First-principles data

Crystal; Symmetry; Case; Functional; Atomic volume [Å3/atom]; expt.
wolframite-type magnesium tungstate; P2/c; -0.8% biaxial strain in the (100) plane; AM05; 11.0; unstrained MgWO4 (P2/c): volume = 10.98 Å³/atom (diffraction)
titanium carbide (TiC); P63mc; -; PET-OMat-S (machine-learned potential); 12.0; TiC (Fm-3m): volume = 10.13 Å³/atom (diffraction)
ordered NiGa0.5Al0.5; P4/mmm; +2% biaxial strain in the (110) plane; DFT-PBE; 12.4; -
Sr3ZrSn2O9; P-3m1; -; DFT-PBE; 14.1; -